According to DFT (r2SCAN), ScPtAl [Imma, orthorhombic] has a volume per atom of 16.9 Å³/atom.
At the DFT (r2SCAN) level, KSrCaNClF [P3m1, trigonal] shows a volume per atom of 20.3 Å³/atom.
In experiments on Rb3BAs2 (C2/c), the volume is 34.62 Å³/atom (diffraction). According to r²SCAN+rVV10, Rb3BAs2 [Immm] has a volume per atom of 34.5 Å³/atom.
According to DFT (r2SCAN), Cu₂Au₅ [C2/c, monoclinic] has a volume per atom of 16.0 Å³/atom.
At the r²SCAN+U level, CdMn12Al7Si11O44(AsO4) [P1] shows a volume per atom of 10.1 Å³/atom.
At the DFT (r2SCAN) level, Ag₈MnGa₇O₈SeS₇ [P1, triclinic] shows a volume per atom of 18.6 Å³/atom.
At the r²SCAN+rVV10 level, Rb₄NaVWO₄F₈ [Pmm2, orthorhombic] (ISPIN = 1) shows a volume per atom of 15.9 Å³/atom.
Measurements on Co3B (Pnma) find a volume of 9.54 Å³/atom (diffraction). At the DFT (r2SCAN) level, Co₃B [I4/mcm, tetragonal] shows a volume per atom of 9.2 Å³/atom.